Calculated properties

Ba2 Bi2 O2 Se3 [C2/m] was studied in PBEsol, where its volume equals 26 Å³/atom. Measurements on Ba2 Bi2 O2 Se3 (P21/c) find a volume of 26.45 Å³/atom (295 K, diffraction). Within BLYP, orthorhombic TiNiSi [Pnma] (+1.5% uniaxial strain along [010]) is found to have a density of states within about 0.4 eV of the Fermi level of 0.578 states/eV per atom. Bi2 Se1 Te2 [R-3m] was studied in r2SCAN+rVV10, where its calculated band gap equals 0.2 eV. Measurements on Bi2 Se1 Te2 (R-3m) find a band gap of 0.3 eV (n-type). A sheet of Ga3TeSeS was studied in HSE06@PBE, where its calculated band gap equals 2.5 eV. Within PBE, PbCdS2 [P3m1] is found to have a calculated band gap of 1.3 eV. Within HSE06, HfTiS4 [P-4m2] is found to have a calculated smallest direct gap of 1.167 eV. Pb4 S3 Se1 [R-3m] (sheared by +1.5% between the [1-100] and [0001] axes) was studied in PBE, where its energy relative to the unstrained cell equals 0.808 meV/atom and its shear stress equals 0.620 GPa. Within PET-MAD-S 1.6 (machine-learned potential), Ag2 Ba1 Se4 Ti1 [I222] is found to have a formation energy of -1.2 eV/atom.